First-principles data

compound & space group & case & experiment & functional & remark & result \\
\hline
Ba3SrF4I4 & I4mm, tetragonal & - & - & DFT (PBE) & - & formation energy -2.9 eV per atom \\
θ-alumina & C2/m, monoclinic & neutral vacancy on the Al sublattice (V_{Al}) (6-fold site), 30-atom cell & - & DFT (PBE) & - & net spin moment of the cell 2.999 μB; largest spin moment on one atom 0.434 μB \\
InGa2P2Sb & P3m1, trigonal & (11-20) slab, 4.1 Å film & - & PET-OMAD-S (machine-learned potential) & - & surface energy 0.4 J/m² \\
O3-type sodium chromium disulfide & R-3m, rhombohedral & (11-20) slab, 8.8 Å film & - & HSEsol & - & largest spin moment on one atom 2.909 μB \\
NaPt2Se3 & P63mc, hexagonal & neutral vacancy on the Pt sublattice (V_{Pt}) (4-fold site), 24-atom cell & - & DFT (PBEsol) & - & mean outward shift of the defect site's first shell of neighbours 0.147 Å; largest shift of a host atom 1.034 Å \\
t-hafnium oxide & - & (100) slab, 14.4 Å film & HfO2 (phase not stated): electron affinity = 2.5 eV & DFT (PBE) & - & electron affinity 2.0 eV \\
K2ClBr & R-3m & - & - & DFT-LDA & - & lattice constant a 4.402 Å; lattice constant c 21.62 Å \\
ordered CdS0.5Se0.5 & P-4m2, tetragonal & - & - & DFT (PBE) & - & lattice constant a 4.290 Å; lattice constant c 6.070 Å; density 4.992 g/cm³; mean distance to the nearest neighbour 2.607 Å; mean distance from Cd to its 4 nearest neighbours 2.628 Å \\
ordered W0.5Mo0.5 & Cmmm, orthorhombic & (010) slab, 9.0 Å film & - & DFT-LDA & - & density of states within about 0.2 eV of the Fermi level 0.923 states/eV per atom \\
Mg2CdZnS4 & R3m, rhombohedral & Sb on the S site (Sb_{S}) (next to 1 Mg and 3 Zn), 1 in 16 & - & r2SCAN meta-GGA & - & lattice constant a 4.009 Å; lattice constant c 39.79 Å; mean distance from the doped site to its 4 nearest neighbours 2.643 Å; change in volume per atom 2.594 % \\
boron nitride & - & O on the N site (O_{N}) in a sheet, 1 in 16 & - & r2SCAN+D3(BJ) & - & substitution energy 2.0 eV \\
Hf2ZrS3 & R32, rhombohedral & - & - & DFT (PBE) & - & energy of mixing from HfS and ZrS in the P-6m2 structure 0.731 meV/atom \\
Fe2P-type Pt2Ge & P-62m, hexagonal & - & - & SevenNet-0 (machine-learned potential) & - & volume 16 Å³ per atom \\
Ga2GeSiO7 & Cm, monoclinic & - & - & HSE06@PBE & - & calculated band gap 4.2 eV \\
GdCo3Ni2 & P6/mmm, hexagonal & - & - & DFT (PBEsol) & - & density 9.492 g/cm³; mean distance to the nearest neighbour 2.466 Å; lattice constant a 4.791 Å; lattice constant c 3.973 Å; mean distance from Co to its 6 nearest neighbours 2.404 Å; mean distance from Ni to its 6 nearest neighbours 2.420 Å \\
HfZr5N6 & C2/m, monoclinic & C on the N site (C_{N}) (next to 6 Zr), 8.33% C & - & DFT (PBEsol) & - & density of states within about 0.4 eV of the Fermi level 0.310 states/eV per atom \\
CaMg2Bi2 & P-3m1 & (11-20) surface, 9.5 Å film & - & DFT (PBEsol) & - & mean distance to the nearest neighbour 2.949 Å; distance between the film's outermost nuclei 7.518 Å; shortest distance between two atoms 2.878 Å \\
RuIr2NiSi8 & P2/m, monoclinic & - & - & DFT (PBE) & - & density of states within about 0.4 eV of the Fermi level 0.362 states/eV per atom \\
K4I2BrCl & I4/mmm & - & - & PET-OMat-S (machine-learned potential) & - & elastic Debye temperature 143.3 K \\
CaMnFeAs2 & I-4m2, tetragonal & - & - & SevenNet-l3i5 (machine-learned potential) & doubtful: it relaxed to a cell whose proportions differ from the given one's by over 8% & volume 17 Å³ per atom \\
sodium nitrate & R32, rhombohedral & P on the N site (P_{N}), 1 in 9 & - & DFT (PBE) & - & lattice constant a 5.170 Å; lattice constant c 8.941 Å; mean distance from the doped site to its 3 nearest neighbours 1.494 Å; change in volume per atom 1.694 % \\
FePTe3 & - & sheet & - & DFT (PBE) & - & electron affinity 4.6 eV \\
SrGa2H2 & P-3m1, trigonal & - & volume = 15.71 Å³/atom (diffraction) & SevenNet-0 (machine-learned potential) & - & volume 16 Å³ per atom \\
CdInGaO4 & Imma & neutral In vacancy, 28-atom cell, from the pure elements & - & DFT (PBE) & - & formation energy 8.0 eV \\